Simulation summary

| Compound | Symmetry | Case | Method | Result | lab value |
|---|---|---|---|---|---|
| calcite CaCO3 | R-3c | - | r2SCAN | cohesive energy 6.08 eV/atom | cohesive energy 2849.3 kJ/mol (298 K, enthalpy of atomisation at 298.15 K) |
| Th7Rh3 | P63mc, hexagonal | - | rVV10 | average volume per atom 29 Å³ per atom | volume 27.40 Å³/atom (diffraction) |
| stannite Cu2ZnGeSe4 | - | - | rev-vdW-DF2 | a-axis lattice constant 5.619 Å; unit-cell edge length c 11.254 Å | a = 5.606 Å (reported as stannite, Cu/Zn disorder likely, X-ray diffraction) |
| CoP2 | P21/c, monoclinic | - | HSE06 | a-axis lattice constant 5.500 Å; b 5.510 Å; unit-cell edge length c 5.557 Å; β 115.64 ° | a = 5.55, b = 5.54, c = 5.61 Å (powder, on the paper's own axes) |
| MgFe2O4 | Imma | - | PBEsol | a-axis lattice constant 5.817 Å; b 5.945 Å; unit-cell edge length c 8.205 Å | - |
| vysotskite (PdS) | - | - | r2SCAN0 | formation energy -0.6 eV/atom | formation enthalpy -75 kJ/mol |
| vacancy-ordered double perovskite Rb2TeBr6 | Fm-3m | - | r2SCAN | cohesive energy 2.49 eV/atom | - |
| CsTbCdSe3 | Cmcm, orthorhombic | - | r2SCAN+rVV10 | average volume per atom 31 Å³ per atom | volume 31.23 Å³/atom (153 K, diffraction) |
| KCu4AsS4 | P21, monoclinic | - | r2SCAN0 | average volume per atom 20 Å³ per atom | volume 19.65 Å³/atom (293 K, diffraction) |
| BaTi4O9 | Pmmn | - | r2SCANh | total (electronic + ionic) dielectric constant 43 | static permittivity 38 (ceramic, at 7 GHz) |
| wulfenite (PbMoO4) | I41/a | on the r2SCAN structure | G₀W₀@r2SCAN | calculated Eg 4.4 eV | - |
| BeAl6O10 | P21/c, monoclinic | - | r2SCAN | formation energy -3.3 eV/atom | BeAl6O10 (phase not stated): formation enthalpy -5624 kJ/mol (298 K) |
| AlTi4N3 | P63/mmc | - | BEEF-vdW | compression modulus 198 GPa | bulk modulus 185 GPa (sound velocities) |
| rock salt TiC | Fm-3m, cubic | - | vdW-DF3-opt2 | isotropic modulus of rigidity 187 GPa; orientation-averaged Young's modulus 454 GPa; ν_iso 0.211; c11 546 GPa; c12 119 GPa; c13 119 GPa | shear modulus 193.1 GPa, Young's modulus 440 GPa, Poisson's ratio 0.19 (face centered cubic), C11 500 GPa, C12 113 GPa |
| β-MgMoO4 | C2/m | - | rVV10 | a-axis lattice constant 10.378 Å; b 9.365 Å; unit-cell edge length c 7.095 Å; β 107.03 ° | - |
| Bi2Ge3O9 | P63/m | - | rVV10 | average volume per atom 15 Å³ per atom | volume 14.86 Å³/atom (diffraction) |